Simulation summary

When wurtzite ZnO [P6$_{3}$mc] is calculated with r²SCAN+rVV10, the calculated direct gap E$_{g}$,dir is 1.177 eV. Measurements on it find a band gap of 3.37 eV (wurtzite, bulk).
When B2 RhAl [Pm-3m] (uniaxial [111] strain of -1.5%) is calculated with LDA, the (ρλ)_ab is 16.68 10⁻¹⁶ Ω m², the ρ$_{0}$ × λ (∥ c) is 17.02 10⁻¹⁶ Ω m², the E$_{strained}$ − E$_{unstrained}$ is 3.131 meV atom⁻¹ and the applied uniaxial stress (σ > 0 for tension) is -5.079 GPa.
When Ti$_{2}$Ag [I4/mmm] ((001)-plane biaxial strain: +1.5%) is calculated with PBEsol, the near-Fermi-level density of states (DOS, window half-width ≈ 0.2 eV) is 0.601 states/eV per atom, the ⟨v$_{F}$⟩ is 3.590 10⁵ m/s, the Drude plasma energy ħω_p averaged over directions is 3.863 eV, the basal-plane Drude plasma energy ħω_p is 3.530 eV, the Drude plasma energy ħω_p along the c axis is 4.453 eV and the ρ × λ (directional average) is 14.66 10⁻¹⁶ Ω m².
We ran PW91 on Al3AsSb2 [I-4m2] and found that its heat of formation is -0.3 eV atom⁻¹.
We ran PBEsol on antiperovskite Sc$_{3}$InC [Pm-3m] and found that its average volume per atom is 18 A^3/atom.
We ran PET-OMat-S (machine-learned potential) on cubic ReO3 [Pm-3m] (-2.4% biaxial strain in the (001) plane) and found that its E$_{strained}$ − E$_{unstrained}$ is 33.83 meV atom⁻¹ and its mean in-plane stress σ$_{∥}$ (positive = tensile) is -17.68 GPa.
We ran PBE on BaPb2As2 [P-3m1] and found that its heat of formation is -0.5 eV atom⁻¹.
When rutile SnO$_{2}$ ((001)-plane biaxial strain: +2.25%) is calculated with GW (G0W0 from PBE), the calculated band gap is 2.2 eV. Experimentally, unstrained SnO2 (rutile, P42/mnm) has a band gap of 3.54 eV (298 K, direct).
We ran PBEsol on AuAgCd2 [Fm-3m] and found that its elastic tensor component C$_{44}$ is 56.35 GPa and its isotropic Poisson ratio (VRH) is 0.420.
When RuAl [R-3m] is calculated with PBE, the near-Fermi-level density of states (DOS, window half-width ≈ 0.4 eV) is 0.755 states/eV per atom.
When β-HGaO$_{2}$ [Pmn2$_{1}$] is calculated with PET-OMAD-S (machine-learned potential), the average volume per atom is 8 A^3/atom. In experiments on HGaO2 (Pnma), the volume is 8.21 Å³/atom (303 K, diffraction).
We ran PBEsol on L12 TiPd$_{3}$ (+1.6% strain along the [001] axis, no transverse cell relaxation) and found that its calculated band gap is 0.0 eV.